Calculated properties

[GGA-PBEsol] SrNbO3 in P4/mbm: volume = 12.9 Å^3/atom; vs measured: SrNbO3 (Pnma): volume = 13.07 Å³/atom (diffraction)
[GGA-PBEsol] ordered Ba0.5Sr0.5HfO3 in Fm-3m, #225: lattice parameter a = 8.269 Å, ρ = 7.964 g/cm³, nearest-neighbor distance averaged over all atoms = 2.239 Å, shortest Sr–neighbor distance in the first coordination shell = 2.924 Å, largest Sr–ligand distance in the first coordination shell = 2.924 Å
[r²SCAN] hcp Cd in P63/mmc: DOS within ~0.2 eV of E_F = 0.205 states/eV per atom, average v_F = 15.00 10⁵ m/s
[r²SCAN] In3SbP2 in I-4m2: volume = 28.7 Å^3/atom